formula  space group  method  remark  result  measured
hematite (Fe<sub>2</sub>O<sub>3</sub>)  -  r²SCAN+D4  -  lattice constant a 4.997 Å; lattice constant c 13.718 Å  a = 5.03, c = 13.76 Å (hematite, powder, natural mineral in iron ore, XRD Rietveld refinement)
hexagonal Ba<sub>3</sub>NiSb<sub>2</sub>O<sub>9</sub>  P6<sub>3</sub>mc  BLYP  in its own antiferromagnetic order  net magnetic moment 0.0 μB per atom  -
tetragonal Sr<sub>2</sub>ZnSn<sub>2</sub>OS<sub>6</sub>  P-42<sub>1</sub>m  r²SCAN+rVV10, corrected for spin-orbit coupling  -  formation energy -1.4 eV per atom  -
orthorhombic Ag<sub>8</sub>GeS<sub>6</sub>  -  MS2  it relaxed far from the starting structure  volume 20 Å³ per atom  volume = 19.99 Å³/atom (diffraction)